{"formula": "W3Ti", "sg": "Cmmm", "xc": "DFT (PBEsol)", "volume [Å³/atom]": 15.6}
{"formula": "Ti2NbSi6", "sg": "C222", "xc": "DFT (PBE)", "longest distance from Si to its first shell of neighbours [Å]": 3.306}
{"formula": "CuGaAl", "sg": "Fmmm", "xc": "PET-MAD-S 1.6 (machine-learned potential)", "shear modulus (Hill average) [GPa]": 26.66, "Young's modulus (Hill average) [GPa]": 73.79}
{"formula": "NbAlCSi", "sg": "R3m", "xc": "DFT (PBEsol)", "volume [Å³/atom]": 13.1}
{"formula": "PtFe3", "sg": "Pm-3m", "xc": "DFT (LDA)", "remark": "doubtful", "volume [Å³/atom]": 11.0}
{"formula": "alpha-NaS", "sg": "P-62m", "case": "+2.4% biaxial strain in the (0001) plane, other dimensions held", "xc": "DFT (PBEsol)", "hole mass (harmonic mean over directions) [m_e]": 1.081}
{"formula": "PtTiSi", "sg": "F-43m", "xc": "DFT (r2SCAN)", "calculated smallest direct gap [eV]": 2.083}
{"formula": "Ca2MgTeO6", "sg": "Fm-3m", "xc": "DFT (r2SCAN)", "volume [Å³/atom]": 11.8}
{"formula": "Hf2ZrRuN4", "sg": "Pmmm", "case": "-0.8% biaxial strain in the (001) plane", "xc": "PET-MAD-S 1.6 (machine-learned potential)", "energy relative to the unstrained cell [meV/atom]": 1.953, "mean in-plane stress, positive in tension [GPa]": -3.487}
{"formula": "NiSi", "sg": "P6_3/mmc", "xc": "DFT (PBEsol)", "remark": "doubtful: it includes the strain energy of another functional's geometry", "formation energy [eV/atom]": -0.48, "observed": "NiSi (Pnma): formation enthalpy = -86.3 kJ/mol, or -0.447 eV/atom"}
{"formula": "rocksalt GeSe", "case": "at a pressure of 2 GPa", "xc": "DFT (PBE)", "volume [Å³/atom]": 22.0, "observed": "GeSe (Pnma) at ambient pressure: volume = 22.91 Å³/atom (diffraction)"}
{"formula": "Cd5LiO3F5", "sg": "R3m", "case": "(0001) plane strained biaxially by +1%", "xc": "DFT (PBE)", "calculated smallest direct gap [eV]": 0.971}